WC predicts that a free-standing 2D crystal of InBiPBr (in-plane strain ε$_{xx}$ = ε$_{yy}$ = +2%) (remark: doubtful) has an ionization energy of 5.01 eV.
PET-OMat-S (machine-learned potential) predicts that a neutral N interstitial in In2GaAlN4 (space group I-4) (32-atom cell, from the pure elements) has a ΔE$_f$ of 3.75 eV.
r2SCAN+D3(BJ) predicts that Br substituting for S (site 3 of 4) in WMoS4 (space group P-3m1) (1 in 32) has an energy of substitution of 2.07 eV.
DFT-PBE predicts that a neutral vacancy on the Al sublattice (site 1 of 2) in trigonal Al$_2$BAs$_3$ (space group P3m1) (pure-element reservoirs, 24-atom supercell) (remark: doubtful: it includes the strain energy of another functional's geometry) has a ΔE$_f$ of 2.27 eV.
PBE+D3(BJ) gives a free-standing 2D crystal of rhombohedral In$_2$TeSe (space group R3m) (thickness 1 layer) a computed electronic band gap of 1.14 eV.
Experimentally, Y2S3 (P21/m) has a volume of 23.57 Å³/atom (293 K, diffraction). MACE-MPA-0 (machine-learned potential) predicts that Y2S3 (space group Pbcn) has a cell volume per atom of 24.5 A^3/atom.
DFT-PBE gives Co2AlSi2 (space group P-3m1) a density of states N(E) averaged over approximately E$_F$ ± 0.2 eV of 0.291 states/eV per atom.
DFT-PBE gives the rhombohedral WMoC(11$\bar{2}$0) surface (space group R3m) (6.0 Å thick) a mean nearest-neighbour (NN) spacing of 2.033 Å, a film thickness measured between the outermost atomic centers of 4.477 Å and a minimum nearest-neighbour distance of 1.963 Å.
DFT-PBEsol gives the (11-20) surface of HgZnSe2 (space group P3m1) (4.1 Å film) a CBM depth below vacuum of 3.82 eV.
DFT (LDA) gives the orthorhombic GdYGe$_2$(010) surface (space group Amm2) (4.3 Å thick) (remark: doubtful) a density of states N(E) averaged over approximately E$_F$ ± 0.2 eV of 0.744 states/eV per atom and a spin polarization near the Fermi level of -10.48 %.
Experimentally, InN (P63mc) has an electron affinity of 5.8 eV (approximate). WC gives the (110) surface of InN (space group F-43m) (3.6 Å film) a CBM depth below vacuum of 4.37 eV.
PET-OMAD-S (machine-learned potential) predicts that orthorhombic Al$_7$GaP$_2$As$_6$ (space group Imm2) has a formation energy from the elements of -0.44 eV per atom.
DFT (LDA) gives rhombohedral Ga$_2$AlInO$_6$ (space group R3) (remark: doubtful: it includes the strain energy of another functional's geometry) a formation energy from the elements of -2.38 eV per atom.
revPBE gives the trigonal InAlSb$_2$(11$\bar{2}$0) surface (space group P3m1) (4.5 Å thick) (remark: doubtful: it includes the strain energy of another functional's geometry) a specific surface energy of 0.30 J/m^2.
When bulk InGaS3 (P61) is measured, the band gap is 2.73 eV (imaging spectroscopic ellipsometry). HSE06@PBE gives the (11-20) surface of InGaS3 (space group R3c) (12.7 Å film) a computed smallest valence-to-conduction band gap at the same k-point of 2.405 eV.
DFT-PBEsol predicts that HfZrO4 (space group P21) has an a-axis lattice constant of 5.026 Å, a b of 5.046 Å, a lattice constant c of 5.232 Å, a D$_{calc}$ of 8.352 g cm⁻³, a mean nearest-neighbour (NN) spacing of 2.061 Å and a lattice angle β of the conventional cell of 90.00 °.